- PrPt2 (space group Fd-3m): vdW-DF-cx mean atomic volume 19.3 Å³/atom [experimental value: volume 19.09 Å³/atom (diffraction)]
- Al2SiO4(OH)2 (space group Pnma): r²SCAN+D3 mean atomic volume 8.0 Å³/atom
- tellurium(IV) chloride (space group C2/c): revTPSS (remark: it relaxed far from the starting structure) mean atomic volume 45.9 Å³/atom [experimental value: volume 30.23 Å³/atom (diffraction)]
- monazite neodymium(III) phosphate: RPBE mean atomic volume 13.1 Å³/atom [experimental value: volume 12.14 Å³/atom (diffraction)]
- InSb2S4Cl (space group C2/m): vdW-DF2 mean atomic volume 27.5 Å³/atom [experimental value: volume 24.32 Å³/atom (293 K, diffraction)]
- CsCl-type rhodium aluminide: HSE06 mean atomic volume 13.1 Å³/atom
- thortveitite-type Mn2P2O7 (space group C2/m): RPBE mean atomic volume 12.3 Å³/atom [experimental value: volume 11.45 Å³/atom (diffraction)]
- Cs2In2(Te4O10)(TeO3)2 (space group P-1): LDA mean atomic volume 17.0 Å³/atom [experimental value: volume 17.95 Å³/atom (298 K, diffraction)]
- rock-salt SrO (space group Fm-3m): rVV10 mean atomic volume 17.5 Å³/atom [experimental value: volume 17.01 Å³/atom (diffraction)]
- YbAs (space group Fm-3m): PBE0 mean atomic volume 25.4 Å³/atom [experimental value: volume 23.12 Å³/atom (diffraction)]
- calcium diiodide (space group P-3m1): r²SCAN+D3 mean atomic volume 40.5 Å³/atom
- CdI2-type germanium(II) iodide: B3LYP (remark: it relaxed far from the starting structure) mean atomic volume 63.8 Å³/atom [experimental value: GeI2 (P-6m2): volume 32.94 Å³/atom (diffraction)]